[DFT (r2SCAN)] Mg5Pt5Zn6Al4 (I-4, #82): atomic volume = 15.0 A^3/atom
[hybrid DFT (HSE06)] C10H8 (P21/c): calculated band gap E_g = 3.83 eV [experiment: band gap = 5.0 eV (lower end of the quoted range of measured gaps)]
[hybrid DFT (HSE06)] anti-Ruddlesden-Popper Ca4Sb2O: calculated minimum direct band gap = 1.86 eV
[DFT (r2SCAN)] CaHgSn2O6 (Pmn21): min ω_opt(Γ) = 58 cm^-1, highest zone-centre vibrational wavenumber excluding the longitudinal-optical (LO) shift = 720 cm^-1
[DFT (r2SCAN)] Rb2PtBr4 (P4/mmm, #123): electric field gradient V_zz at the Br site = 40.65 10²¹ V/m², EFG asymmetry parameter η at Br = 0.14, nuclear quadrupole resonance frequency of ⁷⁹Br = 152.2 MHz, ⁷⁹Br nuclear quadrupole coupling constant = 303.4 MHz
[DFT (r2SCAN)] MgPdCd (I4mm, #107): formation energy from the elements = -0.45 eV atom⁻¹
[r2SCAN+rVV10] Cs3NaO (P63/mmc, #194): ρ = 2.71 g/cm³, formation energy with respect to competing phases = 50 meV/atom, cohesive energy = 2.00 eV atom⁻¹
[r2SCAN+rVV10] InSn2Cl5 (I4/mcm, #140): net magnetization = 0.00 μB per atom